Relaxed structures from a DFT study of Be on Zn's site in ZnS (F-43m)

They can include metastable forms and reference structures, such as a clean host or a free molecule. Learned potentials proposed many of the starting structures, and made any amorphous part.

A periodic cell (BeS27Zn26), relaxed in r2SCAN:
54
Lattice="-8.0852 0 8.0852 0 8.0852 8.0852 -8.0852 8.0852 0" pbc="T T T"
Zn -2.672 0.005 2.672
Zn -5.391 2.7 2.695
Zn -8.089 5.418 2.672
S -4.042 4.04 4.044
S -6.738 6.739 4.042
S -9.43 9.43 4.044
Zn -5.41 0.005 5.41
Zn -8.089 2.672 5.419
Zn -2.694 2.701 5.391
Zn -5.39 5.397 5.389
Zn -8.085 8.088 5.392
S -6.737 4.042 6.739
S -9.433 6.734 6.738
S -4.04 6.739 6.739
S -12.126 9.43 6.74
S -6.737 9.431 6.737
S -9.43 12.127 6.741
Zn -10.754 2.674 8.084
Zn -5.415 2.675 8.086
Zn -13.498 5.419 8.081
Zn -8.085 5.395 8.084
Zn -2.671 5.42 8.089
Zn -10.778 8.089 8.085
Zn -5.392 8.088 8.085
Zn -8.085 10.782 8.085
Be -8.081 16.155 8.088
S -14.92 9.34 9.333
S -9.346 14.912 9.348
S -9.431 4.043 9.433
S -12.128 6.739 9.432
S -6.736 6.734 9.434
S -9.432 9.431 9.434
S -4.043 9.43 9.432
S -12.127 12.124 9.425
S -6.739 12.127 9.431
Zn -8.084 2.675 10.754
Zn -10.782 5.397 10.782
Zn -13.503 8.099 10.752
Zn -8.085 8.089 10.778
Zn -10.783 10.786 10.783
Zn -13.473 13.476 10.781
S -9.43 6.739 12.13
S -12.127 9.421 12.129
S -6.739 9.43 12.128
S -14.831 12.125 12.127
S -9.423 12.123 12.13
S -12.126 14.827 12.127
Zn -8.081 5.42 13.5
Zn -10.752 8.098 13.504
Zn -13.473 10.786 13.473
Zn -10.782 13.476 13.473
S -12.125 12.124 14.833
S -9.332 9.336 14.927
S -14.905 14.913 14.909

A periodic cell (BeS27Zn26, charge +2), relaxed in r2SCAN:
54
Lattice="-8.0852 0 8.0852 0 8.0852 8.0852 -8.0852 8.0852 0" pbc="T T T"
Zn -2.708 2.784 0.148
Zn -5.375 2.675 2.711
Zn -0.146 2.786 2.708
Zn -5.168 7.814 2.918
S -4.046 4.066 4.039
S -6.794 6.737 4.013
S -9.449 9.42 4.011
Zn -2.935 7.817 5.151
Zn -2.715 2.684 5.368
Zn -7.938 2.784 5.378
Zn -10.779 5.394 5.392
Zn -5.366 5.451 5.363
Zn -8.11 8.127 5.389
Zn -5.437 10.775 5.431
Zn -8.078 13.404 5.405
S -6.717 4.185 6.716
S -9.454 6.769 6.715
S -12.159 9.421 6.72
S -6.747 9.408 6.744
S -9.442 12.078 6.728
S -4.014 6.741 6.789
S -8.822 1.473 7.351
Zn -5.377 2.786 7.938
Zn -8.087 5.511 8.084
Zn -10.78 8.127 8.058
Zn -5.396 8.126 8.104
Zn -8.086 10.766 8.085
Zn -10.764 13.403 8.094
Zn -5.406 13.395 8.07
Be -8.086 15.766 8.084
S -15.415 9.574 8.838
S -12.158 6.738 9.376
S -9.427 9.408 9.423
S -4.011 9.416 9.445
S -12.168 12.075 9.436
S -6.727 12.076 9.443
S -9.374 14.782 9.378
S -9.454 4.184 9.454
S -6.717 6.768 9.454
Zn -10.739 10.776 10.733
Zn -5.392 5.396 10.778
Zn -10.809 5.451 10.802
Zn -8.067 8.126 10.774
Zn -8.1 13.394 10.765
Zn -10.761 16.131 10.76
S -12.136 9.455 12.119
S -14.819 12.076 12.088
S -12.126 14.798 12.13
S -9.383 6.741 12.154
S -6.726 9.416 12.16
S -9.441 12.067 12.171
Zn -13.496 16.131 13.494
S -12.085 12.066 14.815
S -14.879 14.782 14.88

A periodic cell (BeS64Zn63), relaxed in r2SCAN:
128
Lattice="-10.7802 0 10.7802 0 10.7802 10.7802 -10.7802 10.7802 0" pbc="T T T"
Zn -5.387 2.694 2.693
Zn -8.088 5.396 2.692
S -4.042 4.041 4.042
S -6.738 6.736 4.043
S -9.436 9.434 4.038
S -12.126 12.125 4.037
Zn -8.088 2.695 5.393
Zn -2.693 2.695 5.386
Zn -5.39 5.392 5.39
Zn -13.472 8.09 5.391
Zn -8.087 8.09 5.386
Zn -10.781 10.782 5.387
Zn -8.089 13.474 5.391
S -6.738 4.041 6.739
S -9.432 6.736 6.737
S -4.042 6.737 6.738
S -12.125 9.434 6.74
S -6.737 9.432 6.737
S -14.823 12.126 6.737
S -9.436 12.123 6.74
S -12.127 14.822 6.738
Zn -10.785 2.661 8.121
Zn -5.393 2.695 8.087
Zn -13.472 5.393 8.088
Zn -8.088 5.388 8.087
Zn -2.692 5.396 8.088
Zn -16.17 8.09 8.088
Zn -10.779 8.087 8.085
Zn -5.386 8.09 8.087
Zn -13.475 10.783 8.085
Zn -8.086 10.78 8.085
Zn -10.782 13.476 8.086
Zn -5.391 13.474 8.089
Zn -8.089 16.172 8.089
S -9.435 4.038 9.436
S -12.125 6.739 9.436
S -6.737 6.735 9.432
S -14.82 9.434 9.436
S -9.433 9.431 9.434
S -4.038 9.434 9.437
S -17.522 12.124 9.434
S -12.127 12.126 9.433
S -6.74 12.123 9.436
S -14.822 14.822 9.433
S -9.435 14.82 9.436
S -12.124 17.523 9.436
Be -10.779 0.005 10.781
Zn -8.121 2.662 10.784
Zn -10.781 5.391 10.781
Zn -13.475 8.087 10.782
Zn -8.085 8.087 10.778
Zn -16.174 10.782 10.779
Zn -10.78 10.782 10.78
Zn -5.388 10.782 10.781
Zn -13.475 13.476 10.779
Zn -8.086 13.477 10.781
Zn -16.171 16.172 10.786
Zn -10.78 16.176 10.78
Zn -13.441 18.903 10.787
S -20.306 12.03 12.035
S -12.028 20.309 12.03
S -12.125 4.037 12.125
S -14.824 6.736 12.128
S -9.435 6.739 12.126
S -17.522 9.434 12.125
S -12.127 9.431 12.128
S -6.74 9.434 12.126
S -14.82 12.123 12.125
S -9.433 12.126 12.128
S -4.036 12.124 12.127
S -17.537 14.802 12.124
S -12.125 14.819 12.125
S -6.737 14.822 12.128
S -14.805 17.535 12.124
S -9.435 17.523 12.125
Zn -10.775 2.663 13.44
Zn -18.899 10.787 13.442
Zn -10.787 18.902 13.441
Zn -13.44 21.556 13.44
Zn -13.473 5.389 13.473
Zn -8.088 5.393 13.472
Zn -16.175 8.09 13.473
Zn -10.782 8.087 13.475
Zn -5.391 8.09 13.472
Zn -13.475 10.78 13.475
Zn -8.085 10.783 13.475
Zn -16.17 13.474 13.471
Zn -10.779 13.476 13.475
Zn -13.472 16.172 13.472
S -12.128 6.736 14.824
S -14.823 9.432 14.824
S -9.435 9.434 14.821
S -17.536 12.123 14.805
S -12.124 12.123 14.821
S -6.737 12.126 14.824
S -20.216 14.803 14.804
S -14.822 14.821 14.823
S -9.432 14.822 14.823
S -17.518 17.516 14.823
S -12.123 17.534 14.806
S -14.804 20.215 14.804
Zn -13.473 8.09 16.175
Zn -8.088 8.09 16.169
Zn -16.17 10.789 16.17
Zn -10.779 10.782 16.173
Zn -13.471 13.474 16.17
Zn -21.554 16.172 16.17
Zn -16.17 16.171 16.17
Zn -10.787 16.171 16.171
Zn -16.17 21.555 16.17
S -12.124 9.434 17.523
S -14.804 12.123 17.537
S -9.434 12.123 17.524
S -17.518 14.821 17.519
S -12.124 14.802 17.538
S -20.216 17.534 17.536
S -14.822 17.516 17.518
S -17.536 20.215 17.537
Zn -13.442 10.787 18.899
Zn -21.554 18.903 18.899
Zn -18.9 21.556 18.9
S -14.803 14.802 20.217
S -17.535 17.534 20.217
S -12.033 12.03 20.307
S -20.311 20.309 20.312
Zn -13.44 13.442 21.555
Zn -16.17 16.171 21.554
Zn -18.9 18.903 21.553

A periodic cell (BeS27Zn26), relaxed in HSE06:
54
Lattice="-8.0852 0 8.0852 0 8.0852 8.0852 -8.0852 8.0852 0" pbc="T T T"
Zn -2.667 0.003 2.667
Zn -5.391 2.701 2.695
S -4.042 4.043 4.042
S -6.738 6.738 4.04
S -9.43 9.43 4.043
Zn -5.417 0.002 5.418
Zn -8.089 2.668 5.422
Zn -2.694 2.702 5.39
Zn -5.39 5.397 5.39
Zn -8.084 8.089 5.391
S -6.739 4.041 6.74
S -9.434 6.734 6.736
S -4.039 6.738 6.74
S -12.126 9.429 6.74
S -6.735 9.433 6.737
S -9.429 12.129 6.74
Zn -10.75 2.669 8.081
Zn -5.42 2.67 8.087
Zn -13.501 5.423 8.079
Zn -8.086 5.396 8.086
Zn -2.668 5.422 8.09
Zn -10.779 8.088 8.086
Zn -5.392 8.089 8.085
Zn -8.085 10.784 8.086
Be -8.082 16.161 8.088
S -14.925 9.331 9.33
S -9.336 14.919 9.336
S -9.431 4.04 9.432
S -12.13 6.738 9.433
S -6.734 6.734 9.435
S -9.434 9.432 9.435
S -4.042 9.43 9.432
S -12.129 12.124 9.421
S -6.739 12.129 9.431
Zn -8.081 2.671 10.75
Zn -10.78 5.398 10.78
Zn -13.506 8.099 10.75
Zn -8.086 8.088 10.779
Zn -10.784 10.788 10.784
Zn -13.472 13.476 10.784
Zn -8.092 13.507 10.753
S -9.431 6.739 12.132
S -12.126 9.419 12.129
S -6.739 9.429 12.129
S -14.833 12.124 12.127
S -9.42 12.123 12.131
S -12.127 14.832 12.129
Zn -8.079 5.423 13.502
Zn -10.749 8.099 13.507
Zn -13.471 10.788 13.472
Zn -10.784 13.476 13.472
S -12.125 12.123 14.835
S -9.326 9.328 14.93
S -14.918 14.918 14.92

A periodic cell (BeS27Zn26, charge +2), relaxed in HSE06:
54
Lattice="-8.0852 0 8.0852 0 8.0852 8.0852 -8.0852 8.0852 0" pbc="T T T"
Zn -2.714 2.78 0.152
Zn -5.366 2.676 2.719
Zn -0.149 2.783 2.711
Zn -5.177 7.816 2.908
S -4.044 4.072 4.041
S -6.795 6.738 4.025
S -9.45 9.417 4.013
Zn -2.926 7.817 5.159
Zn -2.722 2.68 5.362
Zn -7.935 2.78 5.373
Zn -10.777 5.389 5.393
Zn -5.372 5.442 5.37
Zn -8.111 8.126 5.396
Zn -5.431 10.782 5.425
Zn -8.087 13.407 5.409
S -6.727 4.18 6.724
S -9.455 6.767 6.715
S -12.157 9.417 6.719
S -6.743 9.416 6.74
S -9.446 12.07 6.724
S -4.026 6.741 6.791
S -8.819 1.473 7.354
Zn -5.373 2.783 7.934
Zn -8.087 5.515 8.083
Zn -10.774 8.126 8.059
Zn -5.401 8.126 8.107
Zn -8.087 10.763 8.083
Zn -10.761 13.407 8.084
Zn -5.411 13.402 8.082
Be -8.085 15.773 8.085
S -15.421 9.57 8.831
S -9.446 4.179 9.444
S -12.147 6.739 9.375
S -9.431 9.416 9.427
S -4.014 9.413 9.45
S -12.163 12.081 9.43
S -6.725 12.067 9.445
S -9.364 14.793 9.366
S -6.718 6.766 9.453
Zn -10.745 10.782 10.74
Zn -10.802 5.442 10.796
Zn -5.396 5.391 10.775
Zn -8.064 8.126 10.769
Zn -8.088 13.402 10.76
Zn -10.759 16.124 10.759
S -9.38 6.741 12.144
S -12.136 9.452 12.119
S -14.825 12.082 12.093
S -12.128 14.792 12.128
S -6.722 9.413 12.156
S -9.433 12.075 12.164
Zn -13.497 16.124 13.496
S -12.092 12.075 14.823
S -14.89 14.793 14.892

A periodic cell (BeS27Zn26, charge +2), relaxed in DD-RSH-CAM with forces of up to 0.11 eV/Å left:
54
Lattice="-8.0852 0 8.0852 0 8.0852 8.0852 -8.0852 8.0852 0" pbc="T T T"
Zn -2.704 2.769 0.144
Zn -5.363 2.675 2.723
Zn -0.142 2.773 2.704
Zn -5.202 7.85 2.883
S -4.045 4.08 4.04
S -6.798 6.745 4.018
S -9.454 9.418 4.008
Zn -2.903 7.851 5.182
Zn -2.725 2.68 5.359
Zn -7.943 2.769 5.382
Zn -10.775 5.389 5.396
Zn -5.373 5.451 5.371
Zn -8.112 8.126 5.393
Zn -5.432 10.78 5.426
Zn -8.086 13.405 5.407
S -6.727 4.179 6.725
S -9.454 6.773 6.716
S -12.162 9.418 6.715
S -6.745 9.412 6.742
S -9.447 12.071 6.723
S -4.019 6.749 6.794
Zn -5.381 2.773 7.942
Zn -8.088 5.513 8.083
Zn -10.778 8.126 8.057
Zn -5.398 8.126 8.109
Zn -8.087 10.763 8.084
Zn -10.763 13.405 8.085
Zn -5.407 13.398 8.08
Be -8.085 15.758 8.086
S -15.426 9.548 8.827
S -9.445 4.179 9.443
S -12.154 6.746 9.372
S -9.429 9.412 9.425
S -12.167 12.079 9.433
S -6.724 12.069 9.446
S -9.355 14.795 9.357
S -6.719 6.77 9.451
S -4.008 9.414 9.453
Zn -10.744 10.781 10.738
Zn -5.397 5.392 10.773
Zn -10.801 5.451 10.796
Zn -8.062 8.126 10.772
Zn -8.089 13.398 10.764
Zn -10.755 16.115 10.755
S -9.377 6.749 12.15
S -12.137 9.463 12.118
S -14.822 12.08 12.089
S -12.127 14.79 12.128
S -6.719 9.414 12.162
S -9.437 12.072 12.169
Zn -13.501 16.115 13.5
S -12.087 12.071 14.819
S -14.899 14.795 14.9
S -8.815 9.537 15.444

A periodic cell (BeS27Zn26), relaxed in DD-RSH-CAM:
54
Lattice="-8.0852 0 8.0852 0 8.0852 8.0852 -8.0852 8.0852 0" pbc="T T T"
Zn -2.664 0 2.664
Zn -5.391 2.701 2.694
S -4.042 4.043 4.042
S -6.738 6.739 4.038
S -9.43 9.431 4.041
Zn -5.42 -0.001 5.421
Zn -2.694 2.702 5.391
Zn -5.39 5.396 5.39
Zn -8.084 8.088 5.39
S -6.739 4.04 6.739
S -9.434 6.734 6.735
S -4.038 6.739 6.74
S -12.127 9.43 6.74
S -6.735 9.434 6.736
S -9.429 12.131 6.74
Zn -5.423 2.666 8.09
Zn -8.086 5.395 8.086
Zn -10.779 8.088 8.086
Zn -5.391 8.089 8.084
Zn -8.085 10.783 8.086
Zn -10.75 13.51 8.092
Be -8.082 16.161 8.088
S -14.933 9.324 9.322
S -9.328 14.927 9.329
S -9.431 4.039 9.432
S -12.132 6.739 9.433
S -6.734 6.734 9.436
S -9.434 9.433 9.436
S -4.04 9.43 9.432
S -12.129 12.124 9.419
S -6.739 12.132 9.431
Zn -13.509 8.101 10.747
Zn -16.164 10.752 10.747
Zn -10.78 5.397 10.78
Zn -8.086 8.088 10.78
Zn -10.784 10.788 10.784
Zn -13.471 13.475 10.784
Zn -8.094 13.509 10.75
S -9.431 6.74 12.134
S -12.126 9.416 12.129
S -6.739 9.43 12.13
S -14.836 12.124 12.127
S -9.417 12.124 12.131
S -12.127 14.835 12.129
Zn -10.746 8.101 13.51
Zn -8.091 10.749 13.51
Zn -13.471 10.788 13.471
Zn -16.162 13.511 13.505
Zn -10.784 13.474 13.471
S -12.125 12.124 14.838
S -9.319 9.321 14.937
S -14.926 14.927 14.927
Zn -10.746 10.75 16.164
Zn -13.504 13.51 16.162
